Formula & Symmetry & Case & Method & Remark & Result & measured \\
\hline
ilmenite-type MnNiO3 & No. 148 & O_i⁰ defect, 40-atom cell & HSEsol & - & calculated largest E_g near the Fermi energy 2.845 eV; calculated ε(lowest unoccupied) − ε(highest occupied) 2.845 eV; total magnetization of the cell 8 μB; maximum site-projected spin moment 2.571 μB & MnNiO3 (rhombohedral, R-3): band gap 2.2 eV (nanostructure, UV-visible absorption) \\
GaB2As3 & P3m1 & Cd substituting for B (site 1 of 4), 1 in 16 & r2SCAN+D3(BJ) & doubtful & calculated largest E_g near the Fermi energy 0.385 eV & - \\
rhombohedral InSe & - & V_Se⁰ defect (site 2 of 2), 28-atom cell & PBE+D3 & - & calculated largest E_g near the Fermi energy 0.679 eV; calculated ε(lowest unoccupied) − ε(highest occupied) 0.679 eV & undoped InSe (rhombohedral, R3m): band gap 1.32 eV (indirect) \\
monoclinic ordered Sn0.8Ge0.2Se0.2Te0.8 & No. 8 & Ge_Sn⁰ defect (site 4 of 4), 30-atom cell & revPBE & - & calculated largest E_g near the Fermi energy 0.206 eV; calculated ε(lowest unoccupied) − ε(highest occupied) 0.206 eV & - \\